{"compound": "cubic perovskite CsVF3", "method": "HSE", "volume [Å³/atom]": 15.8}
{"compound": "CsAgAu2S2", "space_group": "C2/m", "method": "r2SCAN+rVV10", "volume [Å³/atom]": 27.9}
{"compound": "D019 Ti3Sn", "method": "r²SCAN", "volume [Å³/atom]": 17.8}
{"compound": "CuCdMnSe6", "space_group": "Pc", "method": "r²SCAN", "volume [Å³/atom]": 25.3}
{"compound": "Eu2BN2Br", "space_group": "R-3m", "method": "r²SCAN", "volume [Å³/atom]": 20.8}
{"compound": "Hf(AsO4)Cl", "space_group": "C2/m", "method": "r²SCAN", "volume [Å³/atom]": 13.9}
{"compound": "Li5Cu3Re8O32", "space_group": "P3", "method": "HSE", "volume [Å³/atom]": 37.5}
{"compound": "Rb3I2", "space_group": "R-3m", "method": "r2SCAN+rVV10", "volume [Å³/atom]": 58.5}
{"compound": "ordered PdI0.5Br1.5", "space_group": "Cc", "method": "HSE06+D3", "volume [Å³/atom]": 26.2}
{"compound": "sodium ferrite", "space_group": "P63mc", "method": "r2SCAN+U", "volume [Å³/atom]": 10.7, "experimental value": "NaFeO2 (Pna21): volume 13.60 Å³/atom (diffraction)"}
{"compound": "lanthanum nickel manganese oxide", "space_group": "Pmma", "method": "r²SCAN", "volume [Å³/atom]": 11.6}
{"compound": "Na2LiSe3", "space_group": "Pm", "system": "without spin polarization", "method": "HSE", "volume [Å³/atom]": 24.4}
{"compound": "Lu2ScO4Br", "space_group": "Cmcm", "method": "GGA-PBE", "volume [Å³/atom]": 15.7}
{"compound": "Ir3Ge7-type trimolybdenum heptaantimonide", "method": "r²SCAN", "volume [Å³/atom]": 22.3}
{"compound": "lithium tetrabromogallate", "space_group": "P21/c", "method": "HSE06+D3", "volume [Å³/atom]": 27.1}
{"compound": "MnReCl6", "space_group": "P312", "method": "r2SCAN+U", "volume [Å³/atom]": 26.3}
{"compound": "Fe2Se3", "space_group": "Pmmn", "method": "r²SCAN", "volume [Å³/atom]": 25.1}
{"compound": "Li2Yb8O9", "space_group": "R-3m", "method": "r²SCAN", "volume [Å³/atom]": 12.8}
{"compound": "Hg2Pd3TiSe6", "space_group": "P-3m1", "method": "r²SCAN", "volume [Å³/atom]": 21.4}
{"compound": "LiAuI4", "space_group": "P21/c", "method": "HSE06+D3", "volume [Å³/atom]": 31.2, "experimental value": "volume 33.09 Å³/atom (diffraction)"}
{"compound": "PbFeO2", "space_group": "Imma", "method": "r2SCAN+U", "volume [Å³/atom]": 15.4}
{"compound": "LuTiVB6", "space_group": "P6/mmm", "method": "r²SCAN", "volume [Å³/atom]": 9.0}
{"compound": "PtGa2I8", "space_group": "C2/m", "method": "rev-vdW-DF2", "volume [Å³/atom]": 39.1}
{"compound": "BYF", "space_group": "C2/m", "method": "r2SCAN+rVV10", "volume [Å³/atom]": 13.8}